Calculated properties

tetragonal Cu<sub>2</sub>Ni in I4/mmm, #139 was studied in CHGNet 0.3.0 (machine-learned potential), where its cell volume per atom equals 11.4 A^3/atom.

Within PBEsol, orthorhombic Cu<sub>2</sub>Co<sub>3</sub>Ge in Cmmm, #65 is found to have a cell volume per atom of 11.1 A^3/atom.

Within TM, rhombohedral SnHfCd<sub>2</sub>O<sub>6</sub> in R3, #146 is found to have a cell volume per atom of 12.6 A^3/atom.

tetragonal Al<sub>3</sub>Cu<sub>3</sub>NbTa in P4mm, #99 (-1.5% isotropic strain within the (001) plane) was studied in PET-OMAD-S (machine-learned potential), where its cell volume per atom equals 14.3 A^3/atom.

Within PBEsol, rhombohedral NaN<sub>3</sub> in R-3m, #166 is found to have a cell volume per atom of 14.6 A^3/atom.

Within HSEsol, tetragonal MoNb<sub>3</sub> in P4/mmm, #123 is found to have a cell volume per atom of 16.8 A^3/atom.

wurtzite CdS in P6<sub>3</sub>mc, #186 (uniaxially strained by -2.25% along [1-100]) was studied in PBEsol, where its cell volume per atom equals 24.5 A^3/atom. In experiments on unstrained CdS (P63mc), the volume is 25.12 Å³/atom (diffraction).

TaNb3AsBi3 in Pmm2 (-1.2% uniaxial strain along [010]) was studied in r2SCAN, where its cell volume per atom equals 21.6 A^3/atom.